Calculated properties

Experimentally, unstrained CSi (α, hexagonal, P63mc) has a static permittivity of 10.2 (at 1 MHz). With GGA-PBEsol, we obtain for wurtzite CSi (+0.75% biaxial strain parallel to (101̄0)) a low-frequency dielectric constant of 11. In experiments on unstrained AlN (wurtzite, P63mc), the static permittivity is 9.14 (300 K, reflectivity). With GGA-PBE, we obtain for wurtzite AlN (P6₃mc) (keeping the GaN lattice) a low-frequency dielectric constant of 10. With GGA-PBE, we obtain for ClCuINa (R3m) (2 GPa) a low-frequency dielectric constant of 8. Calculations on BGaP₂ (P3m1) with GGA-PBEsol (remark: doubtful) yield a low-frequency dielectric constant of 11. Calculations on GeSi3O8 (C2/m) (-1% biaxial strain in the (100) plane) with GGA-PBEsol yield a low-frequency dielectric constant of 11. Calculations on Ge₂In₂O₇ (Fd3̄m) (4.5 GPa) with GGA-PBEsol yield a low-frequency dielectric constant of 18. Calculations on BaO₆PbZr₂ (Pmm2) with GGA-PBEsol yield a low-frequency dielectric constant of 73. In the lab, unstrained Li3N (P6/mmm) shows a static permittivity of 10.5 (in the basal plane, infrared reflectivity). With GGA-PBEsol, we obtain for Li₃N (P6/mmm) (+2% biaxial strain parallel to (0001)) (remark: doubtful) a low-frequency dielectric constant of 12. Calculations on AlH₄Li (P4̄3m) (+1.5% biaxial strain in (110), no Poisson relaxation) with GGA-PBEsol yield a low-frequency dielectric constant of 12. With DFT-LDA, we obtain for MgTe₃Zn₂ (Imm2) a low-frequency dielectric constant of 10. With GGA-PBEsol, we obtain for SiGe2N4 (I-42d) (-0.5% biaxial strain in the (001) plane) a low-frequency dielectric constant of 11. Measurements on ScN (Fm-3m) find a static permittivity of 29.5 (film, spectroscopic ellipsometry). Calculations on ScN (P63mc) (on the lattice of GaN) with GGA-PBE yield a low-frequency dielectric constant of 11. Experimentally, CO2 (Pa-3) has a static permittivity of 2.12 (polycrystal, 96% dense, time-domain reflectometry). With GGA-PBEsol, we obtain for α-cristobalite-like CO₂ (P4₁2₁2) a low-frequency dielectric constant of 7. Experiment gives unstrained BaS (Fm-3m) a static permittivity of 11.3. Calculations on rock-salt BaS (Fm-3m) (+2% uniaxial strain along [001]) with GGA-PBE yield a low-frequency dielectric constant of 16. Measurements on unstrained Cl2Sr (fluorite, Fm-3m) find a static permittivity of 9.2 (298 K). Calculations on fluorite-type Cl₂Sr (+1% biaxial strain parallel to (001)) with r2SCAN+D3(BJ)-ATM yield a low-frequency dielectric constant of 7.